DFT results

Task: estimate the HSEsol+SOC result for monoclinic Zn₂Ga₂Sn₂Sb₅P (C2).
Answer: mean atomic volume 28 A^3/atom

Q: What does DFT-LDA give for RbScTe2 (P63/mmc)?
A: The mean atomic volume is 31 A^3/atom.

Q: What does optB86b-vdW give for hexagonal dizirconium silicide (Zr₂Si) (P6̄2m)?
A: The mean atomic volume is 20 A^3/atom.
When Zr2Si (I4/mcm) is measured, the volume is 19.39 Å³/atom (diffraction).

Q: What does hybrid DFT (HSE06) give for orthorhombic SrZnHgAl₂ (Cmcm)?
A: The mean atomic volume is 22 A^3/atom.

Q: What does rSCAN give for cubic Li₂IrGa (F4̄3m)?
A: The mean atomic volume is 13 A^3/atom.
In experiments on Li2IrGa (Fm-3m), the volume is 13.77 Å³/atom (diffraction).

Task: estimate the PET-MAD-S 1.6 (machine-learned potential) result for LiYF4 (P4/mmm).
Answer: mean atomic volume 12 A^3/atom
As measured, LiYF4 (I41/a) has a volume of 11.93 Å³/atom (diffraction).

Q: What does SevenNet-0 (machine-learned potential) give for Mn2PtGe (P4/mmm) (-2.4% uniaxial strain along [100])?
A: The mean atomic volume is 15 A^3/atom.

Task: estimate the DFT (PBEsol) result for monoclinic Hg₃Zn₃Se₃STe₂ (Cm).
Answer: mean atomic volume 27 A^3/atom

Q: What does PET-MAD-S 1.6 (machine-learned potential) give for tetragonal YZn₃Al₄ (P4/mmm)?
A: The mean atomic volume is 18 A^3/atom.

Task: estimate the DFT (PBEsol) result for hexagonal Sc₃Au₂Zn₃ (P6̄2m).
Answer: mean atomic volume 18 A^3/atom

Q: What does r²SCAN-L give for cubic MgY₃C (Pm3̄m) (+3% axial strain in the [110] direction)?
A: The mean atomic volume is 25 A^3/atom.

Task: estimate the MACE-MPA-0 (machine-learned potential) result for CdZn4O5 (I-4m2).
Answer: mean atomic volume 13 A^3/atom

Task: estimate the HSEsol result for elemental barium-I.
Answer: mean atomic volume 63 A^3/atom
Experimentally, it has a volume of 63.44 Å³/atom (300 K, diffraction).

Q: What does PET-MAD-S 1.6 (machine-learned potential) give for trigonal Hf₂Nb₄CN₅ (P3m1)?
A: The mean atomic volume is 11 A^3/atom.

Task: estimate the PET-OMat-S (machine-learned potential) result for tetragonal Ga₇As₅Sb₂ (I4̄m2).
Answer: mean atomic volume 26 A^3/atom

Task: estimate the DFT (PBEsol) result for orthorhombic KTlInTaSe₄ (I222).
Answer: mean atomic volume 30 A^3/atom